Computed values

1. copper(II) metavanadate (P-1): HSE06 hybrid DFT calculated band gap 2.97 eV
2. KTaN2 (I-42d): HSE06 hybrid DFT calculated band gap 3.69 eV [measured: KTaN2 (Pbca): band gap 2.5 eV (powder, diffuse reflectance)]